Computed values

WMoS2Se2 [Pmn21], Cr substituting for W, 1 in 4
functional: GFN1-xTB (tight binding)
remark: doubtful: it relaxed to a cell whose proportions differ from the given one's by over 8%
calculated widest gap near the Fermi level: 0.761 eV
calculated gap between filled and empty levels: 0.761 eV
experiment: WMoS2Se2 (alloy, P63/mmc): optical gap = 1.74 eV (nanostructure, UV-Vis absorbance)

Al$_{3}$Ga$_{5}$N$_{7}$P [Cm, #8], In incorporated on the Al sublattice (InAl) (site 2 of 3), 1 in every 6 substituted
functional: DD-PBE0
calculated widest gap near the Fermi level: 1.064 eV
calculated gap between filled and empty levels: 1.064 eV

disilicon dinitride oxide [Cmc2$_{1}$, #36], W incorporated on the Si sublattice (WSi), 1 in every 24 substituted
functional: r²SCANh
calculated widest gap near the Fermi level: 2.647 eV
calculated gap between filled and empty levels: 2.647 eV
net spin moment of the cell: 2 μB
largest spin moment on one atom: 0.893 μB

CuGaO$_{8}$W$_{2}$ [C2/c, #15], Zn incorporated on the Ga sublattice (ZnGa), 1 in every 4 substituted
functional: PBEsol+U
calculated widest gap near the Fermi level: 0.892 eV
calculated gap between filled and empty levels: 0.000 eV

BaMnO$_{8}$S$_{2}$ [R$\bar{3}$, #148]
functional: r²SCAN+rVV10
calculated widest gap near the Fermi level: 4.173 eV
calculated gap between filled and empty levels: 4.173 eV

GaIn$_{5}$P$_{6}$ [Cm, #8], neutral missing In atom (VIn) (site 4 of 5), supercell of 36 atoms
functional: HISS
remark: doubtful: the moment doesn't fit the electron count, so bands are partly filled on this k-mesh
calculated widest gap near the Fermi level: 0.570 eV
calculated gap between filled and empty levels: 0.000 eV
net spin moment of the cell: 2 μB
largest spin moment on one atom: 0.522 μB

Al$_{7}$AsP$_{6}$ [R3m, #160], neutral missing P atom (VP) (site 5 of 6), supercell of 56 atoms
functional: PBEsol0
remark: doubtful
calculated widest gap near the Fermi level: 0.705 eV
net spin moment of the cell: 0.500 μB
largest spin moment on one atom: 0.042 μB

cubic SrTiO3 [Pm-3m], H substituting for O, 1 in 24
functional: DFT-r2SCAN
calculated widest gap near the Fermi level: 2.424 eV
calculated gap between filled and empty levels: 0.000 eV
experiment: undoped SrTiO3 (Pm-3m): band gap = 3.2 eV (powder, photoelectrochemical photocurrent spectrum)

α-SrSiO3 [C2/c], Ba substituting for Sr (site 1 of 2), 1 in 6
functional: DFT-HSE06
calculated widest gap near the Fermi level: 6.341 eV
calculated gap between filled and empty levels: 6.341 eV

FeLa$_{2}$LiO$_{6}$ [R$\bar{3}$, #148]
functional: r²SCANh
remark: not the ground state
calculated widest gap near the Fermi level: 2.169 eV
calculated gap between filled and empty levels: 2.169 eV
largest spin moment on one atom: 2.709 μB

Cd$_{3}$MgSTe$_{3}$ [P3m1, #156]
functional: DFT-HSE06
calculated widest gap near the Fermi level: 1.618 eV
calculated gap between filled and empty levels: 1.618 eV

beta-GaSe [P63/mmc]
functional: DD-r²SCANH
calculated widest gap near the Fermi level: 2.147 eV
calculated gap between filled and empty levels: 2.147 eV
experiment: band gap = 2.0 eV

As$_{4}$Ga$_{4}$InSb [Imm2, #44], Te incorporated on the Sb sublattice (TeSb), 1 in every 5 substituted
functional: DFT-HSE06
calculated widest gap near the Fermi level: 0.575 eV
calculated gap between filled and empty levels: 0.000 eV

Cd$_{5}$S$_{6}$Zn [Pm, #6]
functional: DFT-PBEsol
calculated widest gap near the Fermi level: 1.085 eV
calculated gap between filled and empty levels: 1.085 eV

alpha-silicon nitride [P31c, #159], Li incorporated on the Si sublattice (LiSi) (site 1 of 2), 1 in every 24 substituted
functional: DFT-HSE06
calculated widest gap near the Fermi level: 4.066 eV
calculated gap between filled and empty levels: 1.226 eV
net spin moment of the cell: 3 μB
largest spin moment on one atom: 0.582 μB
experiment: undoped Si3N4 (P31c): optical gap = 5.6 eV (powder, diffuse reflectance edge)

NO$_{2}$SrTa [I4cm, #108], Y incorporated on the Sr sublattice (YSr), 1 in every 8 substituted
functional: DFT-PBEsol
calculated widest gap near the Fermi level: 1.129 eV
calculated gap between filled and empty levels: 0.000 eV
experiment: undoped NO2SrTa (I4/mcm): optical gap = 2.1 eV (powder, diffuse reflectance onset)